Simulation summary

## B2 CoFe (Pm-3m), (110) surface, 9.9 Å film
DFT (LDA) results
net spin moment: 2.22 μ_B/atom

## ordered W₀.₅Mo₀.₅Si₂, (010) film, ~8 Å slab cut parallel to {001} of the tetragonal parent structure, with Al occupying the outermost Si sites
DFT-PBEsol results
nearest-neighbor distance averaged over all atoms: 2.587 angstrom
thickness between the outermost atoms: 6.588 angstrom
distance from a substituted site to the nearest host atom in the film: 2.622 angstrom

## orthorhombic zirconium dioxide(001) (Pnma), thickness t = 14.5 Å
rigid-ion Morse (force field) results
γ_surf: 0.93 J m⁻²
experiment: ZrO2 (monoclinic, P21/c): mean surface energy = 3.4 J/m² (surface enthalpy, anhydrous surface, averaged over facets, calorimetry on nanoparticles)

## PbPTe3 (R-3), sheet, 1 layer
rev-vdW-DF2 results
E_form: 0.02 eV/atom

## rhombohedral Hf1 Se6 Ti1 Zr1 (R3), sheet, 1L
PBE+D3(BJ) results
energy of cleavage: 0.47 J m⁻²

## orthorhombic Cu1 Hf2 Na1 Se5 (Cmcm)
DFT-PBE results
a: 3.814 angstrom
length of lattice vector b: 14.09 angstrom
length of lattice vector c: 16.37 angstrom
mass per unit volume: 6.333 g/cc
nearest-neighbor distance averaged over all atoms: 2.629 angstrom
average distance from Na to its 6 nearest neighbors: 3.136 angstrom
experiment: a = 3.782, b = 13.566, c = 16.207 Å (diffraction, on the paper's own axes)

## T2-MgAl₂C₂(101̄1) (P3̄m1), thickness t = 7.9 Å
PET-MAD-S 1.6+D3(BJ) (machine-learned potential) results
γ_surf: 1.83 J m⁻²

## monoclinic ordered GeS₀.₅Se₀.₅ (P2₁/m), sheet, layer count 4
HSE06@PBE results
electron affinity: 3.41 eV

## TaCu (R-3m), (11-20) surface, 9.7 Å film
ADP (force field) results
γ_surf: 2.22 J m⁻²

## gallium selenide, neutral Ga vacancy in a sheet, supercell of 64 atoms
DFT (LDA) results
computed largest Eg near the Fermi energy: 1.554 eV
computed HOMO-LUMO gap: 0.075 eV

## zinc-blende CdSe (F-43m), (110) surface, 8.6 Å film
PBE+D3(BJ) results
computed bandgap energy: 1.40 eV
experiment: bulk CdSe (sphalerite, F-43m): band gap = 1.7 eV (300 K, direct)

## CsSnI₂Br perovskite (P4/mmm)
DFT-r2SCAN results
cell volume per atom: 45.7 Å³/atom

## tetragonal ordered Hf₀.₇₅Zr₀.₂₅SiS (I4mm)
PET-MAD-S 1.6+D3(BJ) (machine-learned potential) results
cell volume per atom: 16.4 Å³/atom

## monoclinic Ga2 Ni3 Sb2(110) (C2/m), thickness t = 10.9 Å
MACE-MPA-0 (machine-learned potential) results
γ_surf: 0.91 J m⁻²

## Mg5 O6 Zn1, (100) film, roughly 13 Å in thickness, outermost Mg sites occupied by Cd
WC results
electron affinity: 4.27 eV

## orthorhombic Co1 Ni1 Si1(100) (Pnma), thickness t = 9.8 Å
DFT-PBEsol results
γ_surf: 2.58 J m⁻²